formula; space group; system; functional; volume per atom [Å³/atom]; lab value
ordered Ta0.5Nb0.5C; P-6m2; -; r²SCAN; 12; -
Ti; Fm-3m; -; LDA; 16; Ti (P63/mmc): volume = 17.64 Å³/atom (diffraction)
SrMg2N2; P-3m1; +1.6% uniaxial strain along [11-20]; PET-MAD-S 1.6 (machine-learned potential); 15; -
α-Sn; Fd-3m; -; PBEsol; 35; volume = 34.19 Å³/atom (diffraction)
cubic perovskite CsCaF3; Pm-3m; -; PBEsol; 18; -
CaSi2; Fm-3m; -; PBEsol; 23; CaSi2 (P-3m1): volume = 22.25 Å³/atom (diffraction)
Al3N2P; P3m1; -; PBE; 14; -
Y2C; R-3m; +1.5% biaxial strain in the (0001) plane; PET-OMat-S (machine-learned potential); 23; unstrained Y2C (R-3m): volume = 22.71 Å³/atom (diffraction)
delafossite CuGaO2; -; -; PBEsol; 11; volume = 11.32 Å³/atom (diffraction)
ordered Si0.5Ge0.5; P-6m2; -3.6% biaxial strain in the (10-10) plane; PBEsol; 20; -
CaO; -; -; r²SCAN; 14; volume = 13.92 Å³/atom (300 K, diffraction)
Nb; Im-3m; at 3 GPa; r²SCAN; 18; Nb (Im-3m) at ambient pressure: volume = 18.56 Å³/atom (diffraction)
delta-TiH2; -; -; PBEsol; 7; volume = 7.25 Å³/atom (diffraction)
ordered AlSb0.75As0.25; P-43m; -; LDA; 27; -
PbS2; P42/mnm; -; PBEsol; 26; -
HfNbGe2; P4/mmm; -; PBEsol; 18; -